Simulation summary

Crystal & Space group & Case & Method & Remark & Result & measured \\
\hline
B1 rubidium bromide & - & - & PET-OMAD-S (machine-learned potential) & - & mean atomic volume 40 Å^3/atom & volume = 40.65 Å³/atom (diffraction) \\
BN & - & sheet, +2.4% uniaxial strain along a shortest lattice vector & r²SCAN & - & strain energy 13.58 meV atom⁻¹; in-plane uniaxial stress (+ tensile, − compressive) 6.592 N/m & - \\
calcium zirconium tin oxide Ca2ZrSnO6 & No. 123 & - & GGA-PBEsol & doubtful: it includes the strain energy of another functional's geometry & formation enthalpy -2.7 eV per atom & - \\
NaLiB2O4 & No. 82 & I-4-ordered, unlike-pair fraction 33% & MACE-MPA-0 (machine-learned potential) & - & total energy minus that of the I-4 configuration in which 100% of pairs are unlike -1.198 meV atom⁻¹ & - \\
TiW2MoS8 & P3m1 & -1.5% uniaxial strain along [11-20] & PBE+D3(BJ) & - & average lateral strain 0.281 % & - \\
SnSSe & No. 10 & - & MACE-MPA-0+D3(BJ) (machine-learned potential) & - & lowest Γ-point phonon frequency excluding acoustic modes (imaginary reported as negative) 63.98 cm-1 & - \\
CoAgAl2 intermetallic & No. 123 & - & GGA-PBEsol & - & density 6.726 g/cm3; average distance from each atom to its closest neighbor 2.540 angstrom; a-axis lattice constant 2.851 angstrom; lattice constant c 6.706 angstrom; ⟨d⟩ from the Ag site to its 14 NNs 2.901 angstrom & - \\
cesium thallium fluoride CsTlF3 & No. 225 & +1% (001) biaxial strain & PET-MAD-S 1.6 (machine-learned potential) & - & mean atomic volume 22 Å^3/atom & - \\